Calculated properties

When C10H14O4Pt (space group P-1) is calculated with rVV10, the volume per atom is 9.2 Å³ per atom. Experiment gives it a volume of 9.54 Å³/atom (200 K, diffraction).
We ran DFT (PBEsol) on orthorhombic Fe₈Co₃Pt₂Ni₃ (space group Amm2) (-1.6% biaxial strain parallel to (100)) and found that its volume per atom is 11.3 Å³ per atom.
We ran DFT (PBEsol) on orthorhombic CaPbAg₄Ge₂S₈ (space group P222) and found that its volume per atom is 21.3 Å³ per atom.
When rhombohedral V₃Mn₄Si (space group R3̄m) is calculated with DFT (PBEsol), the volume per atom is 11.2 Å³ per atom.
When L12 TiIr3 (space group Pm-3m) (at 8 GPa) is calculated with HISS, the volume per atom is 13.7 Å³ per atom. When TiIr3 (Pm-3m) at ambient pressure is measured, the volume is 14.21 Å³/atom (diffraction).
We ran HSE06 hybrid DFT on Mg3Ag4Al (space group I4/mmm) and found that its volume per atom is 17.8 Å³ per atom.
When Sc8BiSbTe6 (space group Fmm2) (-2% uniaxial strain along [010]) is calculated with DFT (PBEsol), the volume per atom is 24.9 Å³ per atom.
When W2C (space group P-31m) (+1.6% uniaxial strain along [0001]) is calculated with PET-OMat-S (machine-learned potential), the volume per atom is 12.7 Å³ per atom.
We ran vdW-DF3-opt1 on trigonal Pt₂Ge₃ (space group P3̄m1) and found that its volume per atom is 17.8 Å³ per atom.
When orthorhombic Sc₃Se₂S (space group Immm) is calculated with r2SCAN meta-GGA, the volume per atom is 19.6 Å³ per atom.
When orthorhombic TiTaCu₅Pt (space group Pmm2) (-3.6% biaxial strain parallel to (001)) is calculated with r2SCAN meta-GGA, the volume per atom is 13.2 Å³ per atom.
When triclinic C₆Br₄F₈N₂O₆ (space group P1̄) is calculated with HSE06+D3(BJ), the volume per atom is 16.9 Å³ per atom.